Calculated properties

compound; symmetry; method; result; experiment
Ba3Cr2O8; R-3m, rhombohedral; DFT (PBE); formation enthalpy -2.5 eV per atom; -
Mn3B4; Immm, orthorhombic; rev-vdW-DF2; spin moment at the Mn site 1.61 μ_B; ordered moment 0.44 μB (powder, for Mn, Mn at 4(g) site, neutron diffraction)
BaMn2P2; I4/mmm, tetragonal; optB86b-vdW; "elastic stiffness constant C33 123 GPa; elastic stiffness constant C44 55.1 GPa; elastic stiffness constant C66 83.5 GPa"; -
YbCl2; Pbca; r2SCAN meta-GGA; "unit-cell parameter a 6.647 angstrom; lattice parameter b 13.002 angstrom; c lattice constant 6.896 angstrom"; a = 6.7, b = 13.18, c = 6.96 Å (diffraction, on the paper's own axes)